Calculated properties

[vdW-DF-cx] tetragonal NiFeLi2O4 in I-4m2, -1.6% biaxial strain in the (110) plane: average DOS within approximately ±0.2 eV of the Fermi level = 0.624 states/eV per atom, spin polarization near the Fermi level = -51.58 %, largest local magnetic moment (spin contribution) = 2.670 μB
[DFT (r2SCAN)] CaF2-type CoSi2, +2.4% biaxial strain in the (001) plane: mean atomic volume = 12.8 Å³ per atom [expt.: unstrained CoSi2 (Fm-3m): volume = 12.87 Å³/atom (diffraction)]
[DFT (LDA)] Ge2SbInTe5 in P3m1: formation energy from the elements = -0.14 eV atom⁻¹
[DFT (LDA)] monoclinic MoW3Se2Te6 in Pm, -1.5% biaxial strain in the (001) plane: calculated energy gap = 0.00 eV